DFT results

Compound; Symmetry; Case; Functional; Remark; Result; measured
RuTiW2O8; Pm, monoclinic; +0.5% equibiaxial strain in (001); DFT-PBE; -; cell volume per atom 11.1 Å³/atom; -
HgCdSTe; Pmm2, orthorhombic; -1% equibiaxial strain in (001); PET-MAD-S 1.6 (machine-learned potential); -; "E_strained − E_unstrained 0.802 meV per atom; mean biaxial stress (tension positive) -0.429 GPa"; -
MoWS2Se2; P-6m2, hexagonal; -; GFN1-xTB (tight binding); doubtful: it relaxed to a cell whose proportions differ from the given one's by over 8%; min. optical phonon freq. at Γ (imag. as negative) 20.18 cm-1; -
HfZr2O6; P-3m1; at 4 GPa; GLLB-SC; -; hole effective mass mh* harmonically averaged over directions 0.831 m0; -
GeSnS2Se2; -; two-dimensional crystal, biaxially strained in plane by +2.4%; DFT-PBE; without LO-TO splitting; ω_max(Γ) 321 cm-1; -
RbCa4AsO3; P-6m2; +0.8% uniaxial strain along [0001]; DFT-r2SCAN; -; "E_strained − E_unstrained 0.216 meV per atom; applied uniaxial stress (σ > 0 for tension) 0.382 GPa"; -
Ti3ZrO8; P2/m, monoclinic; -3% biaxial (010) strain at constant perpendicular cell length; DFT-r2SCAN; -; "mean NN distance 1.919 angstrom; minimum first-shell distance around O 1.897 angstrom; maximum distance from O to its first-shell neighbors 2.053 angstrom"; -
PbHgTe2; P-4m2, tetragonal; -; DFT-PBE; -; cell volume per atom 42.7 Å³/atom; -
HfZrO4; P4/mmm, tetragonal; P = 10 GPa; DFT-PBE; -; calculated bandgap energy 3.46 eV; -
SnMgO2; -; sheet, -1% biaxial strain in its plane; DFT-PBEsol; -; E_vac − E_CBM 3.04 eV; -
GaCu2N2I; I-4m2, tetragonal; -; SevenNet-l3i5 (machine-learned potential); without LO-TO splitting; ω_max(Γ) 409 cm-1; -
NiCuIn; P3m1; -; WC; -; cell volume per atom 14.5 Å³/atom; -
MoTiCS; P-6m2, hexagonal; -; DFT-PBE; -; "lattice parameter a 3.213 angstrom; cell length c 11.36 angstrom; crystal density 6.144 g/cm3; mean NN distance 2.246 angstrom"; -
HfNiGeSi; Pm; +1.2% biaxial strain in the (001) plane; DFT-PBE; -; "maximum distance from Si to its first-shell neighbors 2.452 angstrom; strain perpendicular to the (001) plane -1.145 %"; -
Ge3Hf3N8; R-3m, rhombohedral; -; PET-OMAD-S+D3(BJ) (machine-learned potential); -; min. optical phonon freq. at Γ (imag. as negative) 56.13 cm-1; -
KLiBi2O6; R3; -; HSE06@PBE; -; calculated minimum direct energy gap 0.992 eV; -
Pd2BaCS; P4mm, tetragonal; -; DFT-PBEsol; -; cell volume per atom 17.8 Å³/atom; -
Ag2Ta8O21; C2/m; -; SevenNet-l3i5 (machine-learned potential); without LO-TO splitting; ω_max(Γ) 887 cm-1; -
Ga3SbBi2; P3m1, trigonal; -; DFT-PBE; doubtful; DOS within ~0.2 eV of EF 0.080 states/eV per atom; -
CoScLiH5; P4/nmm, tetragonal; -1.5% equibiaxial strain in (001); PET-OMat-S (machine-learned potential); without LO-TO splitting; ω_max(Γ) 1806 cm-1; -
IrCoRu2Si8; R3m, rhombohedral; P = 6 GPa; DFT-PBEsol; -; relative volume change -2.978 %; -
ditantalum pentoxide (Ta2O5); I4/mmm, tetragonal; -; DFT-PBEsol; -; cell volume per atom 18.9 Å³/atom; Ta2O5 (Pmmm): volume 12.73 Å³/atom (diffraction)
RuPdSi2; P21; -; PET-OMat-S (machine-learned potential); -; bulk modulus B0 196 GPa; -
W5Ti2; Fmmm, orthorhombic; uniaxially strained by -1% along [100]; RPBE; -; DOS within ~0.2 eV of EF 0.826 states/eV per atom; -
VCuI2F; P2/m; -; DFT-r2SCAN; -; magnetic moment 0.00 Bohr magnetons per atom; -
zinc-blende beryllium monosulfide; F-43m, cubic; -; DFT-PBE; -; "Poisson's ratio (Voigt–Reuss–Hill average) 0.212; vL (polycrystal) 8.783 km s⁻¹; S-wave velocity of the polycrystalline material 5.310 km s⁻¹; elastic-constant Debye temperature TD 716.6 K"; -
scandium monogermanide (ScGe); Cmcm, orthorhombic; +1% biaxial (100) strain at constant perpendicular cell length; DFT-PBE; -; "DOS within ~0.2 eV of EF 0.516 states/eV per atom; average electron speed at the Fermi level 4.336 10⁵ m/s"; -
Zn4S2SeTe; P3m1, trigonal; -; DFT-PBE; without LO-TO splitting; ω_max(Γ) 315 cm-1; -
ZnCd4MgS6; P3m1, trigonal; -; PET-MAD-S 1.6 (machine-learned potential); -; cell volume per atom 23.9 Å³/atom; -
RbK3SeTe4; Imm2, orthorhombic; -; DFT-HSE06; -; calculated bandgap energy 1.18 eV; -
NiCoFe2; P4/mmm, tetragonal; -; DFT-PBEsol; -; "lattice parameter a 2.885 angstrom; cell length c 15.83 angstrom; crystal density 8.671 g/cm3; mean NN distance 2.426 angstrom; minimum first-shell distance around Ni 2.413 angstrom; maximum distance from Ni to its first-shell neighbors 2.885 angstrom"; -
yttrium orthoniobate (YNbO4); P21/c, monoclinic; -; MACE-MPA-0 (machine-learned potential); -; bulk modulus B0 169 GPa; -